Calculated properties

formula, space group, case, method, remark, result, lab value
RuAl2, "I4/mmm, No. 139", "Fe-for-Ru substitution, biaxial ε∥ = -0.5% on (001), doping level 1/9", DFT (PBE), doubtful: it includes the strain energy of another functional's geometry, substitution energy E_sub 1.05 eV, -
Ca2ZnCdO4, "P-42m, No. 111", -, MACE-MPA-0 (machine-learned potential), -, Hill shear modulus 21.44 GPa; polycrystalline Young's modulus (Hill) 59.04 GPa; max. Γ phonon freq. (computed cell) 445.0 cm^-1; isotropic Poisson ratio (VRH) 0.377; longitudinal wave speed cL in a polycrystal 5.136 km/s; transverse sound velocity vt of the polycrystalline aggregate 2.284 km/s, -
InS, "P63/mmc, No. 194", "atomically thin sheet, 3 monolayers", HSE06@PBE, -, theoretical minimum direct band gap 1.963 eV, "bulk InS (orthorhombic, Pnnm): smallest direct gap = 2.58 eV (single crystal, 10 K, optical absorption)"
zincblende SiGe, "F-43m, No. 216", "neutral Si vacancy, periodic cell with 54 atoms", DFT (r2SCAN), -, average outward displacement of the defect's nearest neighbors -0.128 Å; maximum host-atom displacement Δr_max 0.128 Å, -
InGaN2, "P3m1, No. 156", -, PBE+D3(BJ), -, theoretical bandgap 0.37 eV, "In0.5Ga0.5N (alloy, wurtzite, P63mc): band gap = 1.75 eV (film, 295 K, optical absorption)"
Nb6AlSiC4, "P-6m2, No. 187", "neutral Al vacancy, pure-element reservoirs, 48-atom supercell", DFT (PBE), -, formation energy E_f 2.78 eV, -
α-GeSe, "Pnma, No. 62", "atomically thin sheet, 4 monolayers", rev-vdW-DF2, -, conduction band minimum below the vacuum level 3.91 eV, GeSe (Pnma): electron affinity = 4.27 eV (ionisation energy less the band gap)
Sn4SSeTe2, "P2/m, No. 10", "at a (001) biaxial strain of -1.5%, indices referred to the ordered structure's axes", DFT (r2SCAN), -, theoretical electronic gap between occupied and empty levels 0.000 eV, -
Cd2SeTe(11-20) surface, "P3m1, No. 156", t_film = 6.7 Å, DFT-LDA, -, E_surf 0.34 J/m2, -
Ti, -, "slab cut parallel to the (10-10) plane, roughly 10 Å in thickness, outermost Ti sites occupied by Al", DFT (PBEsol), -, mean distance to the closest neighbouring atom 2.787 Å; vertical distance between the top and bottom atoms 8.402 Å; nearest-neighbour separation between a substitutional atom and the host film 2.840 Å, -
HgZnSeTe(11-20) surface, "P3m1, No. 156", t_film = 8.5 Å, PET-OMAD-S (machine-learned potential), -, E_surf 0.08 J/m2, -
Sn2Si3CGe4(010) surface, "Cm, No. 8", t_film = 3.9 Å, PW91, -, theoretical minimum direct band gap 0.812 eV, -
RuZr, -, "(110) film, about 11 Å thick", DFT (PBEsol), -, a 3.229 Å; length of lattice vector b 4.567 Å; mean distance to the closest neighbouring atom 2.734 Å; vertical distance between the top and bottom atoms 9.206 Å, -
NaSbTe2(11-20) surface, "P3m1, No. 156", t_film = 7.8 Å, DFT (PBEsol), "doubtful: the cells may differ in a second way, such as a distortion that only some of them made, so their differences needn't come from the stated change", E_surf 0.09 J/m2, -
InAs, "P3m1, No. 156", "neutral As vacancy, in-plane strain: +2% biaxial, plane: (0001), cell size: 36 atoms, μ_In at the In-rich limit", DFT (PBEsol), doubtful, formation energy E_f 1.97 eV, -
Fe2SeTe, P-6m2, "(11-20) surface, 8.0 Å film", DFT (PBE), -, density of states within about 0.2 eV of the Fermi energy 1.404 states/eV per atom; spin polarisation in the vicinity of the Fermi level -33.65 %; largest single-site spin moment (m_max) 2.875 Bohr magnetons, -
AuAg(11-20) surface, "R-3m, No. 166", t_film = 5.8 Å, DFT (PBEsol), -, work function 4.64 eV, -
InGaTe2, P2/m, "neutral In-on-Ga antisite (site 1 of 2), 24-atom cell", DFT (PBE), -, density of states within about 0.4 eV of the Fermi energy 0.437 states/eV per atom, -
FeSe, "P63/mmc, No. 194", -, DFT (PBEsol), -, a 3.720 Å; unit-cell parameter c 4.888 Å; density 7.643 g/cm3; mean distance to the closest neighbouring atom 2.457 Å; shortest interatomic distance d_min 2.444 Å, "a = 3.62, c = 5.92 Å (NiAs type, 298 K), density = 6.7 g/cm³ (hexagonal, 298 K)"
Al5InP3As3, Cm, -, MACE-MPA-0 (machine-learned potential), without LO-TO splitting, maximum zone-center phonon frequency (no LO-TO splitting) 390 cm^-1, -
Ga3N2P, "P3m1, No. 156", "neutral N vacancy (site 1 of 4), pure-element reservoirs, 36-atom supercell", DFT (PBE), doubtful: it includes the strain energy of another functional's geometry, formation energy E_f 1.61 eV, -
alpha-CdP2, -, "neutral Cd vacancy, supercell size: 24 atoms, chemical potential limit: P-rich", PBE+D3(BJ), doubtful: it includes the strain energy of another functional's geometry, formation energy E_f 2.57 eV, -
Ti4N4SO, "Cm, No. 8", -, DFT (PBEsol), doubtful: it includes the strain energy of another functional's geometry, Ti2N2O–Ti2N2S mixing energy (Cmc21 endmembers as reference) 2.897 meV/atom, -
rocksalt TlBr(110) surface, "Fm-3m, No. 225", t_film = 4.6 Å, DFT (PBEsol), -, E_surf 0.12 J/m2, -
MoFeGa(100) surface, "I4mm, No. 107", t_film = 4.3 Å, revPBE, doubtful, density of states within about 0.2 eV of the Fermi energy 1.343 states/eV per atom, -
zincblende InSb, "F-43m, No. 216", "Se-for-Sb substitution, on 1 of 16 sublattice sites", r2SCAN+rVV10, -, theoretical electronic gap between occupied and empty levels 0.000 eV, -
CdHgSTe(11-20) surface, "R3m, No. 160", t_film = 8.9 Å, DFT (PBE), -, conduction band minimum below the vacuum level 4.44 eV, -
Al2BN3, -, atomically thin sheet, DFT (PBE), -, conduction band minimum below the vacuum level 1.60 eV, -
Sr4PdPb, Pmn21, -, DFT (r2SCAN), -, density of states within about 0.4 eV of the Fermi energy 0.522 states/eV per atom, -
CdZnCl4, C2/m, -, PBE+D3(BJ), -, volume 23.1 Å³ per atom, -
SnCdO2, -, atomically thin sheet, DFT (PBEsol), doubtful, conduction band minimum below the vacuum level 3.49 eV, -
Mg2ZnPd(110) surface, "Fm-3m, No. 225", t_film = 4.6 Å, rev-vdW-DF2, -, work function 3.79 eV, -